Simulation summary

ZrTiO4 (Pmn21), (100) surface, 3.9 Å film
functional: HSE
computed band gap: 5.9 eV
experiment: bulk ZrTiO4 (alloy, Pbcn): band gap 3.65 eV (diffuse reflectance at room temperature)

ordered Ga0.8Al0.2P (No. 8), neutral vacant phosphorus site (VP) (site 4 of 5), pure-element reservoirs, 30-atom supercell
functional: GGA-PBE
defect formation energy: 3.5 eV

ordered Sn0.5Ge0.25Si0.25 (No. 156)
functional: GGA-PBEsol
density of states within about 0.2 eV of the Fermi level: 0.262 states/eV per atom
mean Fermi velocity: 4.416 10⁵ m/s
shear modulus (Hill average): 21.75 GPa
Young's modulus (Hill average): 57.38 GPa
elastic constant C11: 74.62 GPa
elastic constant C12: 41.32 GPa

CGe (No. 44), neutral vacant germanium site (VGe) (site 2 of 3), 30-atom simulation cell, Ge-rich chemical potentials
functional: r²SCAN
defect formation energy: 0.7 eV

alpha-cristobalite O2Si, antimony substituting for silicon (SbSi), with 12.5% antimony
functional: r²SCAN
lattice constant a: 5.028 Å
lattice constant c: 7.322 Å
mean distance from the doped site to its 4 nearest neighbours: 1.964 Å
change in volume per atom: 6.917 %

SrPbZrNbO6 (P2/m)
functional: revTPSS
remark: doubtful: it includes the strain energy of another functional's geometry
energy of mixing from Sr2ZrNbO6 and Pb2ZrNbO6 in the P4/m structure: 1.368 meV/atom

Co5PdNi4 (P3m1)
functional: SevenNet-l3i5 (machine-learned potential)
shear modulus (Hill average): 76.14 GPa
Young's modulus (Hill average): 202.7 GPa
elastic constant C11: 323.4 GPa
elastic constant C12: 180.4 GPa
elastic constant C13: 105.2 GPa
elastic constant C33: 373.3 GPa

iron antimonide (FeSb2), (001) slab, approximately 8 Å thick, with Ni on the outermost Fe sites
functional: r²SCAN
density of states within about 0.2 eV of the Fermi level: 0.702 states/eV per atom
spin polarisation near the Fermi level: -33.18 %
largest spin moment on one atom: 2.300 μB